First-principles data

RhLaSi [No. 198], (210) facet | RPBE | RPBE E_ads(N2, molecular) -0.47 eV
ordered Sr0.2Ca0.8O [No. 12] | PBE0 | E_g^PBE0 5.90 eV
Heusler SnPd2Y, (110) facet | RPBE | RPBE E_ad(CO) -1.02 eV
Cu2Ni2Co [No. 139] | r2SCAN | volume per atom 10.9 Å3/atom
TiMg4Pb3O12 [No. 1] | r²SCAN+rVV10 | magnetization M 0.00 Bohr magnetons per atom
CuGaSe2 with 10^15 zinc dopant atoms per cubic centimetre, synthesized at 370 °C with the anion share set to 1 and the copper share to 0.9 | VASP (PBEsol with hybrid band edges) | log₁₀ of the valence-band hole concentration in cm⁻³ 16.61 | acceptor transition level relative to the VBM 0.0408 eV | log10 of the compensating charge density in e/cm³ 19.03 | supersaturation Δμ -0.847 eV
Ta4Si3As5 [No. 111] | r2SCAN | computed E_gap 0.00 eV
Ga-doped (10^16.1 cm⁻³) SiGe with x_Ge = 5% and a growth temperature of 900 °C | VASP (PBEsol) | log₁₀ of the valence-band hole concentration in cm⁻³ 16.42 | acceptor transition level relative to the VBM 0.0348 eV
Li4Re4O7SeF16 [Pma2], no spin | r²SCAN+rVV10 | volume per atom 12.8 Å3/atom
Rh2AcGe2 [No. 139], (103) facet | r2SCAN | WF 3.71 eV
kaolinite Al2Si2O9H4 | r²SCAN+rVV10 | volume per atom 9.5 Å3/atom; vs measured: volume = 9.67 Å³/atom (2 K, diffraction)
Cl–Si(O)(O)–S–Si–OH surface dimer (ε = −2%) | PBE | sum of the strain and steric energies 1.17 eV per dimer | ionization potential 4.94 eV